Q: What does LDA give for ordered Ga₀.₇₅Al₀.₂₅N [P3m1, No. 156] (+1.6% strain applied along the [0001] axis)?
A: The calculated direct gap E_g,dir is 2.283 eV.
In experiments on Ga0.75Al0.25N (alloy, P63mc), the band gap is 3.95 eV (film, 106 nm, 300 K, spectroscopic ellipsometry).

Task: estimate the r2SCAN result for 4H-carborundum.
Answer: calculated direct gap E_g,dir 3.789 eV
Measurements on SiC (cubic, F-43m) find a smallest direct gap of 6.0 eV (300 K).

Task: estimate the evGW0@r²SCAN result for bismuth(III) telluride (Bi₂Te₃) [C2, No. 5].
Answer: calculated direct gap E_g,dir 0.883 eV
Experimentally, Bi2Te3 (R-3m) has a smallest direct gap of 0.18 eV.

Q: What does HSE12s give for ZrHf₂SiSe₈ [P4̄2m, No. 111]?
A: The calculated direct gap E_g,dir is 0.996 eV and the median ħω of optical transitions is 4.083 eV.

Task: estimate the HSE06 result for Ba2Lu2Se5 [Ima2].
Answer: calculated direct gap E_g,dir 2.579 eV

Task: estimate the PBEsol+SOC result for RbKInP [P63mc] (on the lattice of RbKNaP).
Answer: calculated direct gap E_g,dir 0.480 eV

Q: What does HSE06 give for NiCo₂MoSi₅ [Cm, No. 8] (+1% strain applied along the [001] axis) (remark: doubtful)?
A: The calculated direct gap E_g,dir is 0.844 eV.

Q: What does HSE06 give for zinc carbodiimide (ZnCN₂) [R3̄m, No. 166] (+2% strain applied along the [11̄00] axis)?
A: The calculated direct gap E_g,dir is 4.692 eV.

Task: estimate the evGW0@r²SCAN result for LaSO [Cmce, No. 64] (strained +2.4% in shear between [100] and [001]).
Answer: calculated direct gap E_g,dir 4.119 eV

Q: What does r²SCAN+rVV10 give for C₁₀H₁₄O₄Pt [P1̄, No. 2] ((001)-plane biaxial strain: -1%)?
A: The calculated direct gap E_g,dir is 2.662 eV.

Task: estimate the HSE06 result for C₆H₁₈I₂N₂Pd [C2/m, No. 12].
Answer: calculated direct gap E_g,dir 2.867 eV

Q: What does HSE06 give for AlGaIn₅P₇ [R3m, No. 160] ((0001)-plane biaxial strain: -1.2%)?
A: The calculated direct gap E_g,dir is 1.548 eV.

Task: estimate the HSE06 result for ordered In₀.₇₅Ga₀.₂₅TaO₄ [C2, No. 5].
Answer: calculated direct gap E_g,dir 5.448 eV

Q: What does PBEsol give for strontium metatantalate (SrTa₂O₆) [P3̄1m, No. 162] ((101̄0)-plane biaxial strain: -1.2%)?
A: The calculated direct gap E_g,dir is 4.340 eV.
Experiment gives unstrained SrTa2O6 (orthorhombic, Pnma) a band gap of 4.4 eV.

Task: estimate the LDA result for Ba2YLuAu2Te6 [C2/m].
Answer: calculated direct gap E_g,dir 0.665 eV

Q: What does HSE06 give for potassium bisulfide (KHS) [Pmc2₁, No. 26]?
A: The calculated direct gap E_g,dir is 4.142 eV.

Q: What does r²SCAN+D3(BJ) give for GaIn₂Se₂S [P3m1, No. 156] (strained +2.4% in shear between [11̄00] and [0001])?
A: The calculated direct gap E_g,dir is 0.976 eV.

Q: What does LDA give for Kr [P63/mmc] (-1% uniaxial strain along [1-100])?
A: The calculated direct gap E_g,dir is 6.829 eV.
When unstrained Kr (Fm-3m) is measured, the band gap is 11.6 eV (exciton series limit in absorption and reflection).

Q: What does HSE06 give for α-tellurium(IV) oxide [P4₁2₁2, No. 92] ((001)-plane biaxial strain: +2%)?
A: The calculated direct gap E_g,dir is 4.113 eV, the directionally averaged hole effective mass (harmonic mean) is 3.733 m₀, the median ħω of optical transitions is 7.814 eV, the energy relative to the unstrained structure is 1.963 meV/atom and the mean in-plane normal stress in the tension-positive convention is 1.408 GPa.
Experimentally, unstrained TeO2 (alpha-TeO2 (paratellurite), P41212) has a smallest direct gap of 3.79 eV (powder, diffuse reflectance spectroscopy).

Task: estimate the PBE0-1/3 result for lutetium trifluoride (LuF₃) [Pmmn, No. 59].
Answer: calculated direct gap E_g,dir 10.47 eV

Q: What does r²SCAN+rVV10+SOC give for NbAg₃Se₂Te₂ [Fmm2, No. 42] (in the K₃NbSe₂Te₂ lattice)?
A: The calculated direct gap E_g,dir is 1.309 eV.

Q: What does DSH give for C₃HClTe₃ [P2₁/c, No. 14] (at a pressure of 4 GPa)?
A: The calculated direct gap E_g,dir is 1.504 eV.

Q: What does HSE06 give for CdPdCs₂Br₆ [I4/mmm, No. 139]?
A: The calculated direct gap E_g,dir is 2.405 eV and the median ħω of optical transitions is 8.009 eV.

Task: estimate the r2SCAN result for LaKSSe [R3m, No. 160].
Answer: calculated direct gap E_g,dir 3.076 eV